Computed values

We ran HSE06@PBE on Li2GeO3 (Cmc21, orthorhombic) (-2.4% biaxial strain parallel to (001)) and found that its theoretical electronic band gap is 5.6 eV. As measured, unstrained Li2GeO3 (Cmc21) has an optical gap of 6.0 eV.
When NbTaC2 (P4/mmm) is calculated with PET-MAD-S 1.6 (machine-learned potential) (remark: without LO-TO splitting), the highest optical phonon frequency at Γ is 515 1/cm.
We ran PBEsol on RbVBr3 (P63/mmc) (on the lattice of RbVCl3) (remark: doubtful: the run may have ended in a false, metastable or unconverged electronic or spin state) and found that its net magnetization is 0.5 μB per atom.
When Ga2Al3As5 (R3m, rhombohedral) (-4.5% biaxial strain parallel to (10-10), zero out-of-plane strain) is calculated with PET-OMat-S (machine-learned potential), the strain energy Es is 52.38 meV/atom and the ⟨σ∥⟩ (tension positive) is -8.614 GPa.
We ran r2SCAN on La3Pb (Pm-3m, cubic) and found that its isotropic Poisson ratio (VRH) is 0.287, its longitudinal acoustic velocity (polycrystalline average) is 2.991 km s⁻¹, its transverse wave speed cT in a polycrystalline solid is 1.635 km s⁻¹ and its Debye characteristic temperature from elastic data is 169.5 K.
When Mn3Co4 (R-3m, rhombohedral) is calculated with PET-OMat-S (machine-learned potential), the enthalpy of formation is 0.1 eV/atom.
We ran LDA on NaSr2TaS6 (Fm-3m) (remark: doubtful: it includes the strain energy of another functional's geometry) and found that its enthalpy of formation is -1.2 eV/atom.
We ran PBEsol on Cu2SnWO6 (R-3, rhombohedral) and found that its enthalpy of formation is -1.4 eV/atom.
When Li2SnWO6 (R3, rhombohedral) is calculated with PBEsol+U, the conduction-band effective mass is 0.74 m0.
We ran PBEsol on Co3NiSi8 (C2/m, monoclinic) (uniaxially strained by -3.6% along [001]) and found that its volume per atom is 12 Å³ per atom.
When GaAl2N3 (P-3m1, trigonal) is calculated with PBE+D3(BJ), the D_calc is 4.460 g/cm³, the mean nearest-neighbour (NN) spacing is 1.905 Å, the cell parameter a is 3.299 Å, the c lattice constant is 13.09 Å and the average distance from the Ga site to its 3 nearest neighbors is 1.905 Å.
When Sn2BiTaO6 (R-3, rhombohedral) (constrained to the Pb2BiTaO6 lattice) is calculated with r2SCAN+rVV10, the theoretical lowest direct bandgap is 2.394 eV.
When full-Heusler MnCo2Ge is calculated with r2SCAN, the Debye characteristic temperature from elastic data is 510.4 K.
When Sn4Se5S3 (P3m1, trigonal) is calculated with r2SCAN+D3(BJ) (remark: doubtful: it includes the strain energy of another functional's geometry), the enthalpy of formation is -0.5 eV/atom.
We ran PBEsol on VNbO4 (Pc, monoclinic) (+0.8% biaxial strain parallel to (001)) and found that its density of states within about 0.4 eV of the Fermi energy is 0.401 states/eV per atom, its spin polarisation in the vicinity of the Fermi level is 68.81 %, its largest on-site spin moment is 1.627 Bohr magnetons, its strain energy Es is 1.351 meV/atom and its ⟨σ∥⟩ (tension positive) is 2.887 GPa.
When HP3-SiS2 (+1.6% biaxial strain parallel to (001), zero out-of-plane strain) is calculated with HSE06@PBE, the theoretical electronic band gap is 4.4 eV.